Computed values

optB88-vdW run on cubic Ta (elemental tantalum) (space group Im-3m, No. 229), biaxially strained by +0.75% in the (001) plane finished: average volume per atom = 18.3 Å^3/atom; vs observed: unstrained Ta (Im-3m): volume 18.06 Å³/atom (diffraction)
PET-OMat-S (machine-learned potential) run on orthorhombic WNbCSi (space group Pmm2, No. 25) finished: average volume per atom = 13.8 Å^3/atom